| compound | symmetry | system | experimental value | method | result |
|---|---|---|---|---|---|
| triclinic C9H4Cl3IO | P-1 | P = 3 GPa | C9H4Cl3IO (P-1): a = 4.266, b = 10.494, c = 13.381 Å (single crystal, 296 K, single-crystal X-ray diffraction, on the paper's own axes) | r2SCAN+D3(BJ) | a-axis lattice constant 3.850 Å; lattice parameter b 9.811 Å; unit-cell parameter c 12.76 Å; ρ 2.616 g/cm^3; average nearest-neighbour interatomic distance 1.331 Å; shortest Cl–neighbor distance in the first coordination shell 1.712 Å |
| orthorhombic InGa2Sc3N6 | Amm2 | biaxially strained by +2% in the (001) plane | - | r2SCAN meta-GGA | a-axis lattice constant 4.658 Å; lattice parameter b 3.665 Å; unit-cell parameter c 18.45 Å; ρ 4.989 g/cm^3; average nearest-neighbour interatomic distance 2.048 Å; shortest N–neighbor distance in the first coordination shell 1.965 Å |